DFT results

calcium magnesium silicide (CaMgSi), (010) slab, thickness of about 9 Å, with substitution of the outermost Mg by Pb; PBEsol; density of states within about 0.2 eV of the Fermi level: 0.205 states/eV per atom
CsGaTe2 (space group C2/c); PET-OMat-S+D3(BJ) (machine-learned potential); formation energy: -0.70 eV per atom
calcia (CaO), (001) slab, thickness of about 14 Å, with substitution of the outermost Ca by Sr; HSE06; calculated band gap: 2.82 eV
CsK2RbI2Br2 (space group I-4m2), neutral K vacancy (next to 4 Br and 2 I), 32-atom cell; PBE; mean outward shift of the defect site's first shell of neighbours: 0.230 Å; largest shift of a host atom: 0.358 Å
D0a TaNi3(001) surface, 9.1 Å thin film; EAM (force field); surface energy: 2.72 J/m²
Sc4AlInN6 (space group C2/m), (010) surface, 4.7 Å film; LDA; work function: 3.58 eV
TiMo2Co2Si3 (space group Cmcm, no. 63); r²SCAN; formation energy: -0.54 eV per atom
CrB-type CaSi (space group Cmcm), (100) surface, 11.2 Å film; LDA; density of states within about 0.2 eV of the Fermi level: 0.554 states/eV per atom
LaYNb2O8 (space group C2, no. 5), neutral native oxygen interstitial (O_i), 24-atom simulation cell, with respect to the elemental phases; PBEsol; formation energy: 1.26 eV
dirhodium trisulfide (Rh2S3) (space group R-3c, no. 167), (0001)-oriented surface, 7.9 Å thin film; HSEsol; calculated band gap: 0.77 eV; vs experimental value: bulk Rh2S3 (orthorhombic, Pbcn): band gap 0.8 eV (thermal gap)
YAlSi(110) surface (space group Cmcm, no. 63), 3.7 Å thin film; WC; density of states within about 0.2 eV of the Fermi level: 0.787 states/eV per atom
L10 AgAu (space group P4/mmm); PBE; volume: 17.8 Å³ per atom
Pd2Pt4Ge3 (space group Amm2, no. 38); LDA; formation energy: -0.45 eV per atom
C54 TiSi2 (space group Fddd), (010) surface, 10.2 Å film; PBEsol; density of states within about 0.2 eV of the Fermi level: 0.536 states/eV per atom
ordered Al0.75Ga0.25As (space group P-43m, no. 215); r²SCAN; energy of mixing from AlAs and GaAs in the F-43m structure: 2.564 meV/atom
Rb2PdCl4 (space group P4/mmm); PBEsol; volume: 31.7 Å³ per atom
beta-manganese(IV) oxide (space group P4_2/mnm, no. 136); LDA; density of states within about 0.4 eV of the Fermi level: 0.364 states/eV per atom; largest spin moment on one atom: 2.055 μB; vs experimental value: ordered moment 2.34 μB (for Mn)
BaHg(110) surface (space group Pm-3m, no. 221), 11.6 Å thin film; PW91 (remark: doubtful: it includes the strain energy of another functional's geometry); surface energy: 0.41 J/m²
Al2SiO5(001) surface (space group Cmcm, no. 63), 4.5 Å thin film; PBEsol; electron affinity: 2.49 eV
anti-Ruddlesden-Popper Sr4Sb2O(100) surface (space group I4/mmm, no. 139), 9.9 Å thin film; PBEsol; surface energy: 0.76 J/m²
thortveitite (Sc2Si2O7) (space group C2/m), Ti substituting for Sc, 1 in 6; PBEsol; net spin moment of the cell: 0.999 μB; largest spin moment on one atom: 0.825 μB
orthorhombic disilver selenide(100) surface, 9.0 Å thin film; LDA; electron affinity: 4.57 eV
Li3Ga2AlO6 (space group C2/m, no. 12); MACE-MPA-0+D3(BJ) (machine-learned potential) (remark: without LO-TO splitting); highest zone-center phonon: 614 cm⁻¹
W3MoSe6Te2 (space group P3m1, no. 156); PBE+D3(BJ); lattice constant a: 3.333 Å; lattice constant c: 26.02 Å